{"formula": "Ta3NbRu4", "sg": "#44", "xc": "DFT (r2SCAN)", "mean Nb–neighbor distance (14 nearest neighbors) [angstrom]": 2.926}
{"formula": "MgZrZn", "sg": "#129", "case": "(001) plane strained biaxially by +3.6%", "xc": "HSE12s", "remark": "without LO-TO splitting", "maximum zone-center phonon frequency (no LO-TO splitting) [1/cm]": 252}
{"formula": "Li4HF3", "sg": "#221", "xc": "hybrid DFT (HSE06)", "lowest optical-branch frequency at the BZ center (negative for an imaginary mode) [1/cm]": 243.4}
{"formula": "Ga2SbBi", "sg": "#122", "xc": "revTPSS", "DOS near EF (about ±0.2 eV) [states/eV per atom]": 0.035}
{"formula": "LuScIn2N4", "sg": "#166", "xc": "hybrid DFT (HSE06)", "calculated bandgap energy [eV]": 2.86}
{"formula": "CuNCO", "sg": "#63", "xc": "RPA@r2SCAN", "E_f [eV/atom]": 0.42}
{"formula": "Ti3S", "sg": "R-3c", "xc": "DFT (r2SCAN)", "crystallographic density Dx [g/cc]": 4.280, "mean distance to the closest neighbouring atom [angstrom]": 2.303, "a-axis lattice constant [angstrom]": 5.434, "c lattice constant [angstrom]": 15.99, "average distance from the S site to its 6 nearest neighbors [angstrom]": 2.303}
{"formula": "Cs2InGaH4", "sg": "Amm2", "xc": "DFT-PBEsol", "E_f [eV/atom]": -0.22}
{"formula": "Ag3SeF", "sg": "#146", "xc": "DFT-PBEsol", "V/N [Å³ per atom]": 19.4}
{"formula": "La2RuLi3", "sg": "R-3m", "xc": "SevenNet-0 (machine-learned potential)", "lowest optical-branch frequency at the BZ center (negative for an imaginary mode) [1/cm]": -55.94}
{"formula": "SiO2 (silica)", "sg": "#72", "xc": "DFT (r2SCAN)", "V/N [Å³ per atom]": 12.9, "measured": "SiO2 (P3221): volume 12.55 Å³/atom (diffraction)"}
{"formula": "MgZn2SSe2", "sg": "Cm", "xc": "DFT (r2SCAN)", "lowest optical-branch frequency at the BZ center (negative for an imaginary mode) [1/cm]": 72.04, "direction-averaged lattice contribution to the thermal conductivity at 300 K [W m⁻¹ K⁻¹]": 12.16, "Tr(κL)/3 at 300 K with zero isotopic mass variance [W m⁻¹ K⁻¹]": 12.71}
{"formula": "LiAg3Sr4As4", "sg": "I-42m", "xc": "hybrid DFT (HSE06)", "crystallographic density Dx [g/cc]": 5.565, "mean distance to the closest neighbouring atom [angstrom]": 2.937, "a-axis lattice constant [angstrom]": 6.307, "c lattice constant [angstrom]": 14.71, "mean Li–neighbor distance (4 nearest neighbors) [angstrom]": 2.784, "mean Ag–neighbor distance (4 nearest neighbors) [angstrom]": 2.827}
{"formula": "Hg3ZnTe4", "sg": "#160", "xc": "PBEsol+D3(BJ)", "lowest optical-branch frequency at the BZ center (negative for an imaginary mode) [1/cm]": 17.64}
{"formula": "K3Zn2F7", "sg": "I4/mmm", "case": "+2.4% biaxial strain in the (100) plane, other dimensions held", "xc": "HSE06+BSE", "Eb (lowest direct exciton) [eV]": 1.443, "lowest dipole-allowed exciton energy [eV]": 6.352, "refractive index at 589 nm including excitonic effects": 1.506}
{"formula": "Mg3S2Se", "sg": "#71", "xc": "DFT-PBEsol", "K0 [GPa]": 74}
{"formula": "CGe3", "sg": "#115", "xc": "OFR2", "DOS near EF (about ±0.2 eV) [states/eV per atom]": 0.075}
{"formula": "MgCd2Zn2O5", "sg": "#160", "xc": "DFT (r2SCAN)", "V/N [Å³ per atom]": 13.5}
{"formula": "Sc2ZnSnO6", "sg": "#146", "xc": "GW (G₀W₀@r2SCAN)", "calculated bandgap energy [eV]": 5.13}
{"formula": "LaLiSTe", "sg": "R-3m", "xc": "hybrid DFT (HSE06)", "V/N [Å³ per atom]": 27.6}
{"formula": "O (oxygen)", "sg": "#136", "case": "external pressure of 3 GPa", "xc": "r2SCAN+D3(BJ)", "remark": "doubtful: two programs disagree under rVV10", "lowest optical-branch frequency at the BZ center (negative for an imaginary mode) [1/cm]": 17.33}
{"formula": "Hf4VRu", "sg": "#123", "xc": "SevenNet-0 (machine-learned potential)", "remark": "not the ground state", "V/N [Å³ per atom]": 19.0}
{"formula": "TiFeIrIn", "sg": "#216", "xc": "hybrid DFT (HSE06)", "calculated bandgap energy [eV]": 1.09}
{"formula": "Ta3W2", "sg": "#139", "xc": "DFT-PBEsol", "DOS near EF (about ±0.2 eV) [states/eV per atom]": 0.853, "polarization-averaged intraband plasma energy [eV]": 7.357, "basal-plane Drude plasma energy ħω_p [eV]": 7.779, "ħω_p,c [eV]": 6.431, "direction-averaged ρλ [10⁻¹⁶ Ω m²]": 6.225, "ab-plane ρ × λ [10⁻¹⁶ Ω m²]": 5.497}